First-principles data

- wurtzite InP (P6₃mc), -0.8% uniaxial strain parallel to [11̄00]: GFN1-xTB (tight binding) (remark: without LO-TO splitting) highest optical phonon frequency at Γ 338 cm-1 [observed: InP (F-43m): highest zone-centre phonon = 304 cm⁻¹ (at room temperature, by Raman scattering, on a single crystal)]
- cubic BiCuLi₂ (Fm3̄m), under an applied pressure of 4 GPa: PET-MAD-S 1.6 (machine-learned potential) (remark: without LO-TO splitting) highest optical phonon frequency at Γ 368 cm-1
- MgZnPI (P3m1), -0.8% biaxial strain in the (0001) plane: DFT (PBEsol) (remark: without LO-TO splitting) highest optical phonon frequency at Γ 404 cm-1
- hcp Hf (P6₃/mmc): DFT (PBE) (remark: without LO-TO splitting) highest optical phonon frequency at Γ 96 cm-1
- scrutinyite (PbO₂): PET-OMAD-S+D3(BJ) (machine-learned potential) (remark: without LO-TO splitting) highest optical phonon frequency at Γ 601 cm-1 [observed: PbO2 (P42/mnm): highest zone-centre phonon = 653 cm⁻¹ (Raman)]
- rock-salt ScAs (Fm-3m), -2% biaxial strain in the (001) plane: PET-OMat-S (machine-learned potential) (remark: without LO-TO splitting) highest optical phonon frequency at Γ 249 cm-1
- ZrPtSi (Pnma): r²SCAN+D3(BJ) (remark: without LO-TO splitting) highest optical phonon frequency at Γ 391 cm-1
- tetragonal Zn₈PdV₃ (P4/mmm): MACE-MPA-0 (machine-learned potential) (remark: not the ground state; without LO-TO splitting) highest optical phonon frequency at Γ 245 cm-1
- hexagonal ZnTe (P6₄22), biaxial ε_∥ = +2.25%, (0001) plane: DFT-LDA (remark: without LO-TO splitting) highest optical phonon frequency at Γ 201 cm-1 [observed: unstrained ZnTe (zinc blende, F-43m): highest zone-centre phonon = 177 cm⁻¹ (single crystal, 300 K, off-resonance Raman)]
- rutile SnO₂ (P4₂/mnm), uniaxial strain ∥ [001]: +2%, transverse dimensions constant: rigid-ion Morse (force field) (remark: without LO-TO splitting) highest optical phonon frequency at Γ 838 cm-1 [observed: unstrained SnO2 (rutile, P42/mnm): highest zone-centre phonon = 776 cm⁻¹ (single crystal, B2g, Raman)]
- monoclinic Zr₂SrBaO₆ (Pm): rigid-ion Morse (force field) (remark: doubtful; without LO-TO splitting) highest optical phonon frequency at Γ 897 cm-1
- rhombohedral BiNbLi₂O₆ (R3̄), biaxial ε_∥ = -2%, (112̄0) plane: PET-MAD-S 1.6 (machine-learned potential) (remark: without LO-TO splitting) highest optical phonon frequency at Γ 815 cm-1
- GeSnO4 (Cmmm), -3% uniaxial strain along [010]: rigid-ion Morse (force field) (remark: without LO-TO splitting) highest optical phonon frequency at Γ 965 cm-1
- rhombohedral ZnGeTi₂O₆ (R3): r2SCAN meta-GGA (remark: without LO-TO splitting) highest optical phonon frequency at Γ 660 cm-1
- HfWS4 (P-4m2): PET-OMat-S (machine-learned potential) (remark: without LO-TO splitting) highest optical phonon frequency at Γ 389 cm-1
- tetragonal MgF₂, -1.5% uniaxial strain parallel to [100]: SevenNet-0 (machine-learned potential) (remark: without LO-TO splitting) highest optical phonon frequency at Γ 471 cm-1 [observed: unstrained MgF2 (P42/mnm): highest zone-centre phonon = 515 cm⁻¹ (polarized Raman scattering at room temperature)]
- TiWVC2 (R3m): PET-OMat-S (machine-learned potential) (remark: without LO-TO splitting) highest optical phonon frequency at Γ 674 cm-1
- tetradymite-type Sb2SeTe2 (R-3m), -2% biaxial strain in the (0001) plane: PBE+D3(BJ) (remark: without LO-TO splitting) highest optical phonon frequency at Γ 187 cm-1 [observed: unstrained Sb2SeTe2 (rhombohedral tetradymite-type, R-3m): highest zone-centre phonon = 168 cm⁻¹ (300 K, polarised micro-Raman)]
- monoclinic Ga₆AsSb₅ (Cm): PET-OMAD-S (machine-learned potential) (remark: without LO-TO splitting) highest optical phonon frequency at Γ 234 cm-1
- Al4PAs3 (P-43m): PET-OMat-S (machine-learned potential) (remark: without LO-TO splitting) highest optical phonon frequency at Γ 386 cm-1
- VS₂, 2D sheet, ε_yy = +3%, other strain components zero, y in-plane and ⊥ shortest lattice vector: DFT-LDA (remark: without LO-TO splitting) highest optical phonon frequency at Γ 446 cm-1
- Li2RhGa (F-43m): MACE-MPA-0 (machine-learned potential) (remark: without LO-TO splitting) highest optical phonon frequency at Γ 416 cm-1
- trigonal Sn₃SSe₂ (P3̄m1), under an applied pressure of 1.5 GPa: MACE-MPA-0 (machine-learned potential) (remark: without LO-TO splitting) highest optical phonon frequency at Γ 205 cm-1
- tetragonal NiRu (P4/mmm): SevenNet-l3i5 (machine-learned potential) (remark: without LO-TO splitting) highest optical phonon frequency at Γ 233 cm-1